Simulation summary

PBEsol gives La<sub>2</sub>Mg<sub>17</sub> (R-3m, #166) a theoretical energy gap of 0.00 eV.
PBE gives defect chalcopyrite ZnGa<sub>2</sub>Se<sub>4</sub> a bulk modulus of 37 GPa. Experimentally, ZnGa2Se4 (defect stannite, I-42m) has a bulk modulus of 47 GPa (powder, 300 K, high-pressure X-ray diffraction).
PBE+D3(BJ) predicts that CdHgBr<sub>2</sub>I<sub>2</sub> (P-4m2, #115) has an a-axis lattice constant of 4.315 Å, a unit-cell parameter c of 11.81 Å, a density of 5.488 g/cc, a mean nearest-neighbour (NN) spacing of 2.742 Å, a shortest Cd–neighbor distance in the first coordination shell of 2.807 Å and a d<sub>max</sub> from Cd to its first coordination shell of 2.807 Å.
PBE gives LuNi<sub>5</sub>Sn (Pnma, #62) a net spin moment of 0.00 μB per atom.
PBEsol predicts that Ta2Nb3P5 (R-3m) has a density of states N(E) averaged over approximately E<sub>F</sub> ± 0.2 eV of 0.652 states/eV per atom.
PBE gives La<sub>3</sub>YO<sub>6</sub> (R-3, #148) (-1% biaxial strain in the (0001) plane) an out-of-plane strain ε<sub>⊥</sub> for the (0001) orientation of 1.233 %.
PBE gives Bi3Sb5 (Cm) (Cm order with 58% unlike pairs) a cell volume per atom of 34.0 Å^3/atom.
PBEsol predicts that SnHfO<sub>4</sub> (Cmmm, #65) (on the lattice of SnGeO4) has a mean nearest-neighbour (NN) spacing of 1.974 Å and a mean distance d<sub>avg</sub> of the 6 nearest atoms from the Hf site of 1.993 Å.
r2SCAN+D4 gives Li4AsH (I41/a) a static ε<sub>r</sub> of 17.5.
GW (G0W0@PBE) gives rutile-type SiO<sub>2</sub> (+1.2% uniaxial strain along [110]) a theoretical minimum direct band gap of 7.665 eV. When unstrained SiO2 (P42/mnm) is measured, the optical gap is 8.75 eV (single crystal, 290 K, optical absorption threshold).
PBE predicts that K<sub>2</sub>PdPbO<sub>4</sub> (I-4m2, #119) has a cell volume per atom of 15.9 Å^3/atom.
HSE06 predicts that Cd2PI (P3m1) has a theoretical minimum direct band gap of 0.775 eV.
Stillinger-Weber (force field) predicts that CdHgSSe (P3m1) (-0.75% uniaxial strain along [11-20]) has a lowest zone-center optical phonon frequency (negative if imaginary) of 67.72 cm⁻¹.
PBE predicts that GeSi5 (I-4m2) (-0.75% biaxial strain in the (001) plane) (remark: without LO-TO splitting) has a highest Γ-point phonon frequency of 493 cm⁻¹.
PBEsol gives SrTaSbO<sub>6</sub> (F-43m, #216) a cell volume per atom of 13.6 Å^3/atom.
r2SCAN+D3(BJ) predicts that AgAl (P-6m2) (+2.4% biaxial strain in the (0001) plane) has a density of states N(E) averaged over approximately E<sub>F</sub> ± 0.2 eV of 0.228 states/eV per atom, a Fermi-surface average of v<sub>F</sub> of 10.15 10⁵ m/s, an elastic strain energy of 10.67 meV per atom and an average of the two in-plane principal stresses (tension taken as positive) of 4.474 GPa.
PBE predicts that PtAgCuCo (Pmmm, #47) has a density of states N(E) averaged over approximately E<sub>F</sub> ± 0.2 eV of 0.998 states/eV per atom, a Fermi-surface average of v<sub>F</sub> of 2.845 10⁵ m/s, a spin polarisation in the vicinity of the Fermi level of -68.69 % and a highest spin magnetic moment among all atomic sites of 1.931 μB.
SevenNet-0 (machine-learned potential) predicts that Zr<sub>2</sub>NO (R-3m, #166) has a ΔH<sub>f</sub> of -1.98 eV per atom.
PET-OMAD-S (machine-learned potential) gives HfSiC<sub>2</sub> (P6<sub>3</sub>mc, #186) a lowest zone-center optical phonon frequency (negative if imaginary) of 26.48 cm⁻¹.
LDA gives W<sub>2</sub>SeTe<sub>3</sub> (P3m1, #156) (+2.4% uniaxial strain along [11-20], other dimensions held) a theoretical minimum direct band gap of 0.876 eV.
Stillinger-Weber (force field) gives a 2D sheet of MoSSe (+2% uniaxial strain in its plane, at right angles to a shortest lattice vector, other dimensions held) an elastic strain energy of 3.711 meV per atom and a uniaxial stress as force per unit width (positive for tension) of 1.956 N/m.
AM05 gives C14 Laves phase TiFe2 (P63/mmc) a theoretical energy gap of 0.00 eV.
HSE06@PBE gives a 2D sheet of Sn<sub>3</sub>S<sub>4</sub>Se<sub>2</sub> (+1% biaxial strain in its plane) a theoretical energy gap of 1.81 eV.
r2SCAN gives ZrTi<sub>2</sub>O<sub>6</sub> (C2, #5) (remark: doubtful: it includes the strain energy of another functional's geometry) a ΔH<sub>f</sub> of -3.29 eV per atom.
PBE gives La<sub>3</sub>TiAl<sub>2</sub>O<sub>9</sub> (P4/mmm, #123) (+1% biaxial strain in the (001) plane) a net spin moment of 0.04 μB per atom.
PET-MAD-S 1.6 (machine-learned potential) gives Sc<sub>3</sub>La (Fm-3m, #225) a shear modulus (VRH average) of 14.18 GPa, a Hill-averaged Young's modulus of 38.00 GPa, a single-crystal elastic constant C11 of 44.24 GPa, a single-crystal elastic constant C12 of 37.28 GPa, a single-crystal elastic constant C44 of 32.44 GPa and a ν (Hill average) of 0.340.
r2SCAN predicts that AgNbS<sub>3</sub> (R3, #146) (R3 order with 75% unlike pairs) has a ΔE vs. R3c order of -21.79 meV per atom.
PBEsol gives HfTaTi<sub>2</sub>Si<sub>4</sub> (Pmm2, #25) a density of states N(E) averaged over approximately E<sub>F</sub> ± 0.2 eV of 0.579 states/eV per atom.
PBEsol predicts that CoNi<sub>2</sub>TeO<sub>6</sub> (R3, #146) (+4.5% shear strain between [11-20] and [0001]) (remark: doubtful) has a density of states N(E) averaged over approximately E<sub>F</sub> ± 0.2 eV of 0.574 states/eV per atom and a spin polarisation in the vicinity of the Fermi level of -97.76 %.
HSE06 gives Hf<sub>2</sub>TiSiO<sub>8</sub> (I-4m2, #119) a theoretical energy gap of 5.60 eV.
vdW-DF-C09 gives NbWN2Cl2 (Cm) (+1.2% biaxial strain in the (100) plane) a density of states N(E) averaged over approximately E<sub>F</sub> ± 0.2 eV of 0.291 states/eV per atom, an elastic strain energy of 5.019 meV per atom and an average of the two in-plane principal stresses (tension taken as positive) of 4.444 GPa.
PBE predicts that PbBr2 (R-3m) (remark: doubtful) has a reciprocal of the direction-averaged inverse hole effective mass of 0.963 m_e.